Relaxed structures from a DFT study of Fe on Mo's site in MoS2 (P63/mmc)

They can include metastable forms and reference structures, such as a clean host or a free molecule. Learned potentials proposed many of the starting structures, and made any amorphous part.

A periodic cell (FeMo17S36, charge -1, atomic moments summing to 2.9 μB), relaxed in r2SCAN+rVV10 with forces of up to 0.13 eV/Å left:
54
Lattice="9.5196 0 0 4.7598 8.2442 0 0 0 12.4361" pbc="T T T"
S 4.765 0.913 1.533
S 7.947 6.422 1.541
S 11.101 6.42 1.534
S 1.519 0.953 1.628
S 8.011 0.962 1.636
S 9.517 3.591 1.627
S 3.173 3.667 1.552
S 6.349 3.672 1.552
S 4.766 6.411 1.551
Mo 3.202 1.837 3.104
Mo 6.31 1.844 3.106
Fe 9.528 1.84 3.104
Mo 4.758 4.579 3.104
Mo 7.911 4.607 3.105
Mo 11.123 4.604 3.105
Mo 6.357 7.295 3.103
Mo 9.519 7.329 3.104
Mo 12.684 7.291 3.102
S 1.518 0.954 4.579
S 8.011 0.961 4.572
S 9.517 3.592 4.582
S 4.762 0.911 4.676
S 3.173 3.667 4.657
S 6.349 3.673 4.657
S 4.766 6.412 4.656
S 7.946 6.423 4.667
S 11.104 6.422 4.673
S 3.172 1.832 7.77
S 6.346 1.831 7.77
S 9.518 1.832 7.771
S 4.759 4.58 7.771
S 7.933 4.579 7.77
S 11.105 4.579 7.77
S 6.345 7.328 7.771
S 9.52 7.329 7.77
S 12.692 7.329 7.77
Mo 1.589 0.92 9.325
Mo 4.763 0.92 9.325
Mo 7.938 0.92 9.325
Mo 3.176 3.667 9.325
Mo 6.351 3.667 9.325
Mo 9.523 3.667 9.325
Mo 4.763 6.417 9.325
Mo 7.937 6.416 9.325
Mo 11.111 6.415 9.325
S 3.172 1.831 10.88
S 6.347 1.831 10.88
S 9.519 1.831 10.88
S 4.759 4.579 10.88
S 7.932 4.579 10.88
S 11.105 4.579 10.88
S 6.346 7.329 10.88
S 9.52 7.328 10.88
S 12.692 7.329 10.88

A periodic cell (FeMo17S36, charge -2, net moment 4 μB), relaxed in HSE06 with forces of up to 0.26 eV/Å left:
54
Lattice="9.5196 0 0 4.7598 8.2442 0 0 0 12.4361" pbc="T T T"
S 1.624 0.88 1.574
S 4.773 0.916 1.564
S 7.931 0.913 1.574
S 3.148 3.654 1.583
S 6.346 3.667 1.579
S 9.51 3.721 1.577
S 4.76 6.411 1.579
S 7.944 6.421 1.568
S 11.108 6.432 1.56
Mo 3.197 1.799 3.106
Mo 6.319 1.838 3.105
Fe 9.518 1.82 3.106
Mo 4.747 4.573 3.106
Mo 7.917 4.616 3.106
Mo 11.086 4.626 3.106
Mo 6.367 7.293 3.105
Mo 9.528 7.334 3.106
Mo 12.681 7.298 3.106
S 1.624 0.879 4.636
S 4.774 0.915 4.648
S 7.932 0.911 4.638
S 3.148 3.654 4.628
S 6.346 3.667 4.632
S 9.51 3.72 4.635
S 4.76 6.411 4.632
S 7.944 6.422 4.643
S 11.108 6.43 4.651
S 3.173 1.833 7.786
S 6.348 1.833 7.787
S 9.521 1.834 7.787
S 4.76 4.581 7.787
S 7.934 4.581 7.786
S 11.106 4.581 7.786
S 6.347 7.33 7.787
S 9.521 7.331 7.788
S 12.694 7.331 7.786
Mo 1.591 0.919 9.323
Mo 4.764 0.921 9.324
Mo 7.937 0.92 9.324
Mo 3.176 3.667 9.324
Mo 6.351 3.668 9.324
Mo 9.523 3.67 9.324
Mo 4.764 6.417 9.324
Mo 7.937 6.416 9.324
Mo 11.111 6.416 9.323
S 3.173 1.832 10.861
S 6.349 1.832 10.861
S 9.521 1.833 10.86
S 4.76 4.58 10.86
S 7.934 4.581 10.86
S 11.107 4.581 10.861
S 6.347 7.33 10.861
S 9.522 7.329 10.86
S 12.694 7.33 10.861

A periodic cell (FeMo17S36), relaxed in DD-RSH-CAM with forces of up to 0.12 eV/Å left:
54
Lattice="9.5196 0 0 4.7598 8.2442 0 0 0 12.4361" pbc="T T T"
S 7.937 6.437 1.545
S 11.099 6.438 1.549
S 1.536 0.898 1.641
S 4.761 0.906 1.558
S 7.99 0.909 1.638
S 3.15 3.642 1.586
S 6.366 3.649 1.587
S 9.517 3.753 1.573
S 4.76 6.354 1.564
Mo 3.196 1.796 3.111
Mo 6.32 1.808 3.109
Fe 9.513 2.013 3.111
Mo 4.753 4.541 3.109
Mo 11.106 4.645 3.109
Mo 7.922 4.657 3.11
Mo 6.327 7.229 3.107
Mo 12.705 7.238 3.107
Mo 9.513 7.34 3.109
S 1.539 0.899 4.583
S 7.99 0.906 4.581
S 3.15 3.644 4.634
S 6.366 3.649 4.631
S 9.517 3.758 4.647
S 4.763 0.904 4.661
S 4.76 6.355 4.651
S 7.936 6.439 4.673
S 11.102 6.439 4.668
S 3.173 1.828 7.792
S 6.348 1.828 7.793
S 9.521 1.831 7.794
S 4.761 4.575 7.794
S 7.933 4.578 7.795
S 11.108 4.578 7.794
S 6.346 7.327 7.794
S 9.521 7.327 7.795
S 12.695 7.326 7.794
Mo 1.59 0.918 9.328
Mo 4.765 0.917 9.327
Mo 7.939 0.918 9.327
Mo 3.178 3.663 9.328
Mo 6.351 3.663 9.328
Mo 9.524 3.666 9.327
Mo 4.765 6.412 9.328
Mo 7.938 6.414 9.328
Mo 11.112 6.414 9.328
S 3.174 1.829 10.863
S 6.349 1.828 10.863
S 9.521 1.831 10.861
S 4.76 4.575 10.861
S 7.934 4.578 10.86
S 11.108 4.578 10.861
S 6.346 7.327 10.862
S 9.522 7.327 10.861
S 12.695 7.326 10.861
